## trigonal Al2 As1 P1 in P3m1, Al-site Zn (site 5 of 8), 1 in 32
r2SCAN+rVV10 results
calculated largest gap near EF: 1.850 eV
calculated energy gap between occupied and unoccupied states: 0.000 eV

## Zn2STe in R3m, Sb substituting for S (site 1 of 2), 1 in 8
HSE06 results
calculated largest gap near EF: 1.375 eV
calculated energy gap between occupied and unoccupied states: 0.000 eV
lab value: undoped ZnS0.5Te0.5 (alloy): band gap = 2.36 eV

## cubic O8 Si1 Sn6 in F4̄3m
HSE06 results
calculated largest gap near EF: 2.219 eV
calculated energy gap between occupied and unoccupied states: 2.219 eV

## trigonal Ga1 In1 Se2 in P3m1, neutral missing Se atom (site 4 of 4), 32-atom cell
HSE06 results
calculated largest gap near EF: 0.971 eV
calculated energy gap between occupied and unoccupied states: 0.971 eV

## trigonal Al1 Ga1 P1 Sb1 in P3m1
CAM-B3LYP results
calculated largest gap near EF: 2.575 eV
calculated energy gap between occupied and unoccupied states: 2.575 eV

## chalcopyrite CuInSe₂ in I4̄2d, In-site Tl, 1 in 8
CAM-B3LYP results
calculated largest gap near EF: 3.150 eV
calculated energy gap between occupied and unoccupied states: 3.150 eV
lab value: undoped CuInSe2 (chalcopyrite, I-42d): band gap = 1.04 eV (single crystal, 300 K, spectroscopic ellipsometry)

## Cd4Hg2S3Se3 in Pmm2, Au substituting for Cd (site 4 of 4), 1 in 8
HSE06 results
calculated largest gap near EF: 0.672 eV
calculated energy gap between occupied and unoccupied states: 0.000 eV

## BaZrO3 in I4/mcm
r2SCAN results
calculated largest gap near EF: 3.741 eV
calculated energy gap between occupied and unoccupied states: 3.741 eV
lab value: BaZrO3 (Pm-3m): band gap = 4.93 eV (powder, diffuse reflectance)

## LiScHf2O6 in R3
HSE06 results
calculated largest gap near EF: 6.411 eV
calculated energy gap between occupied and unoccupied states: 6.411 eV

## monoclinic Ga1 P1 Rb1 in C2/m, P-site Si, 1 in 12
HSE06 results
calculated largest gap near EF: 0.651 eV
calculated energy gap between occupied and unoccupied states: 0.000 eV

## rinneite (K₃NaFeCl₆), K-site Sr, 1 in 12
HSE06 results
remark: doubtful: the cells may differ in a second way, such as a distortion that only some of them made, so their differences needn't come from the stated change
calculated largest gap near EF: 1.889 eV

## rock-salt CdS in Fm3̄m, Cd-site Er, 1 in 16
HSE06 results
calculated largest gap near EF: 1.185 eV
calculated energy gap between occupied and unoccupied states: 0.000 eV
lab value: undoped CdS (P63mc): band gap = 2.4 eV (bulk)

## trigonal Bi1 Se1 Sn1 in P3m1
HSE06 results
calculated largest gap near EF: 0.219 eV
calculated energy gap between occupied and unoccupied states: 0.219 eV

## CaCu2O4 in I41/a, Sr substituting for Ca, 1 in 4
rSCAN results
calculated largest gap near EF: 0.874 eV
calculated energy gap between occupied and unoccupied states: 0.874 eV

## trigonal Ge1 In1 O3 in P3̄1m, Ge-site Sn, 1 in 6
PBEsol results
calculated largest gap near EF: 1.208 eV
calculated energy gap between occupied and unoccupied states: 1.208 eV

## Ba2V2O7 in P-1, Mo substituting for V (5-fold site), 1 in 8
BLYP results
calculated largest gap near EF: 2.592 eV
calculated energy gap between occupied and unoccupied states: 0.309 eV

## MgZn7O8 in C2, neutral Zn vacancy (site 4 of 4), 32-atom cell
HSE06 results
calculated largest gap near EF: 2.044 eV
calculated energy gap between occupied and unoccupied states: 0.150 eV
net μ_spin per cell: 2 Bohr magnetons
highest spin magnetic moment among all atomic sites: 0.474 Bohr magnetons

## rhombohedral Br6 Tl2 Zr1 in R3̄, Zr-site Hf, 1 in 4
GW (G₀W₀@r2SCAN) results
calculated largest gap near EF: 4.318 eV
calculated energy gap between occupied and unoccupied states: 4.318 eV

## fluorite CaF₂, Ca-site Ba, 12.5% Ba
HSE06 results
calculated largest gap near EF: 9.015 eV
calculated energy gap between occupied and unoccupied states: 9.015 eV
lab value: undoped CaF2 (Fm-3m): band gap = 12.0 eV

## tetragonal S2 Se1 Zn3 in I4̄m2, Zn-site Cd (next to 4 S), 1 in 15
N12-SX results
calculated largest gap near EF: 2.971 eV
calculated energy gap between occupied and unoccupied states: 2.971 eV

## Mo4Se5Te3 in Cm
HSE06+D3(BJ) results
calculated largest gap near EF: 1.159 eV
calculated energy gap between occupied and unoccupied states: 1.159 eV

## Ba2Ta2O7 in Cmcm, K substituting for Ba (12-fold site), 1 in 8
r2SCAN results
calculated largest gap near EF: 3.385 eV
calculated energy gap between occupied and unoccupied states: 0.000 eV

## cubic CaSiO3 perovskite in Pm-3m
DD-RSH-CAM results
calculated largest gap near EF: 7.707 eV
calculated energy gap between occupied and unoccupied states: 7.707 eV

## tetragonal Al2 Ga1 In1 N4 in I4̄
HSE06@PBE results
calculated largest gap near EF: 3.304 eV
calculated energy gap between occupied and unoccupied states: 3.304 eV

## monoclinic Al1 Ga5 N3 P3 in Cm
HSE06 results
calculated largest gap near EF: 0.931 eV
calculated energy gap between occupied and unoccupied states: 0.931 eV

## rhombohedral Al1 In1 O3 in R3c, Al-site Mg, 1 in 8
MGGAC results
calculated largest gap near EF: 3.521 eV
calculated energy gap between occupied and unoccupied states: 0.000 eV

## Ga9TeSe5S3 in P31m, middle pair
GW (G₀W₀@r2SCAN) results
calculated largest gap near EF: 2.031 eV
calculated energy gap between occupied and unoccupied states: 2.031 eV

## cubic LiI
HSE12s results
calculated largest gap near EF: 5.245 eV
calculated energy gap between occupied and unoccupied states: 5.245 eV
lab value: band gap = 6.1 eV (rock salt, mostly low-temperature values)

## monoclinic Ba2 Cu2 S1 Se2 in C2/m
CAM-B3LYP results
calculated largest gap near EF: 4.768 eV
calculated energy gap between occupied and unoccupied states: 4.768 eV

## CsRbAuP in P21/m, S substituting for P, 1 in 8
optB88-vdW results
calculated largest gap near EF: 0.693 eV
calculated energy gap between occupied and unoccupied states: 0.000 eV

## orthorhombic As1 Ga3 Sb2 in Pmm2
HSE06 results
calculated largest gap near EF: 0.604 eV
calculated energy gap between occupied and unoccupied states: 0.604 eV

## tetragonal Al1 Ga2 N3 in P4̄m2
LDA results
calculated largest gap near EF: 2.561 eV
calculated energy gap between occupied and unoccupied states: 2.561 eV
lab value: Al1 Ga2 N3 (alloy, P63mc): band gap = 4.09 eV (film, photoluminescence peak)